First-principles data

We ran DFT (LDA) on AlBSb2 (C2/m, No. 12) and found that its DOS within ~0.2 eV of E_F is 0.276 states/eV per atom.

When Ga7PAs6 (R3) is calculated with PBE0, the calculated E_g^dir is 2.276 eV.

When SnTa3 (Pm-3n, No. 223) is calculated with PET-OMat-S (machine-learned potential), the cell volume per atom is 19 Å³/atom. In experiments on SnTa3 (Pm-3n), the volume is 18.36 Å³/atom (diffraction).

We ran DFT-PBE on RuMoWTa (F-43m, No. 216) and found that its cell volume per atom is 16 Å³/atom.